DFT results

When Cd2Hg3S5 in R3m is calculated with GGA-PBEsol, the volume is 25.1 Å3/atom.

We ran r²SCAN on TaSi3C4 in R3m, no. 160 and found that its volume is 11.3 Å3/atom.

We ran HSE06+BSE on Cs3VO4 in Imm2 and found that its binding energy Eb of the lowest-energy direct exciton is 2.511 eV.

We ran rMS-RPBEl on Nb2IrCo5 in Amm2, no. 38 and found that its volume is 12.3 Å3/atom.

When MoPt2-type VPt2 (-1% equibiaxial strain in (001)) is calculated with HSE, the volume is 14.1 Å3/atom. In experiments on unstrained VPt2 (Immm), the volume is 14.39 Å³/atom (diffraction).

When HfMo5Ga2 in P-4m2, no. 115 is calculated with PET-OMat-S (machine-learned potential), the incompressibility is 187 GPa.

When hexagonal InFeO3 in P63/mmc (at 3 GPa) is calculated with r²SCAN (remark: not the ground state), the relative volume change is -1.548 %.

When KScSe2 in P-3m1, no. 164 is calculated with GGA-PBEsol, the enthalpy of formation is -1.61 eV/atom.

When Mg3Cd3Se5Te in P3m1 is calculated with HSE, the calculated smallest valence-to-conduction band gap at the same k-point is 1.369 eV.

When Zn3SeC3 in P-6m2, no. 187 is calculated with GGA-PBEsol, the density of states within about 0.2 eV of the Fermi energy is 0.317 states/eV per atom.

We ran AK13 on CaHgF4 in P4/mmm, no. 123 and found that its median optical transition energy E_med is 12.19 eV.

When HfTaNb2Ge2 in I4mm, no. 107 is calculated with r²SCAN, the lowest zone-centre optic mode frequency (negative when imaginary) is 78.93 cm⁻¹.

We ran PET-OMat-S (machine-learned potential) on B2NP in P-4m2, no. 115 (+3% equibiaxial strain in (110)) (remark: without LO-TO splitting) and found that its highest-frequency Γ mode without LO–TO splitting is 909 cm⁻¹.

When Zr2SSeTe2 in P3m1 (-2% biaxial strain in the (0001) plane) is calculated with rVV10 (remark: without LO-TO splitting), the highest-frequency Γ mode without LO–TO splitting is 290 cm⁻¹.

When RhZnCu4 in F-43m, no. 216 is calculated with vdW-DF-cx, the density of states within about 0.2 eV of the Fermi energy is 0.443 states/eV per atom.

We ran r²SCAN on CaZn4O5 in I4/mmm, no. 139 and found that its calculated band gap is 1.50 eV.

We ran r²SCAN+D3(BJ)-ATM on Li2ZnCdIn2Se6 in P1, no. 1 and found that its volume is 25.6 Å3/atom.

We ran MACE-MPA-0 (machine-learned potential) on TlInRuH6 in P312 and found that its volume is 12.9 Å3/atom.

When SrAuGa2Sn in Imm2 is calculated with GGA-PBEsol, the lowest zone-centre optic mode frequency (negative when imaginary) is 40.45 cm⁻¹, the electron-phonon mass enhancement parameter λ is 0.430 and the electron mean free path (EMFP) at 300 K is 8.912 nm.

When KMg4Sb3 in R-3m, no. 166 (+2% equibiaxial strain in (0001)) is calculated with GGA-PBEsol, the volume is 30.7 Å3/atom.

We ran HSE on Sc2IrSn in P4/mmm, no. 123 and found that its calculated band gap is 0.00 eV.

We ran HSE on Cs2BaCaZnSe4 in Cm, no. 8 and found that its calculated smallest valence-to-conduction band gap at the same k-point is 2.586 eV.

When gallium(III) telluride in I4_1md, no. 109 (+0.75% equibiaxial strain in (001)) is calculated with rev-vdW-DF2, the strain energy per atom is 0.655 meV/atom and the average in-plane stress (σxx + σyy)/2 (tensile > 0) is 0.423 GPa.

When Ti3VC2N2 in P4mm, no. 99 is calculated with HSE, the calculated band gap is 0.00 eV.

We ran HSE on Mg6Cu2Pd in P-3m1, no. 164 (remark: doubtful: it includes the strain energy of another functional's geometry) and found that its enthalpy of formation is -0.21 eV/atom.

When ScSnSbTe4 in R3m, no. 160 is calculated with optPBE-vdW, the enthalpy of formation is -0.57 eV/atom.

We ran HSE on tellurium dioxide in Fdd2, no. 43 and found that its cell parameter along the b axis is 10.34 Å, its c is 4.556 Å, its crystallographic density Dx is 5.452 g/cm3 and its mean nearest-neighbor separation is 1.871 Å. In the lab, TeO2 (P41212) shows a density of 5.89 g/cm³ (288 to 298 K).

We ran SOGGA on LiNbO2 in P63/mmc (+2% biaxial strain in the (10-10) plane) (remark: without LO-TO splitting) and found that its highest-frequency Γ mode without LO–TO splitting is 692 cm⁻¹.

We ran PBE0-1/3 on NaLi4NBr2 in R-3m, no. 166 and found that its volume is 16.4 Å3/atom.

When Ba2SnSbO6 in Fm-3m, no. 225 is calculated with vdW-DF-cx, the volume is 15.1 Å3/atom.

We ran mBJ on SrPb3Se4 in Cmmm, no. 65 and found that its calculated smallest valence-to-conduction band gap at the same k-point is 1.269 eV.

When C2H6Zn in P2_1/c, no. 14 (at 1.5 GPa) is calculated with GLLB-SC, the calculated smallest valence-to-conduction band gap at the same k-point is 7.196 eV.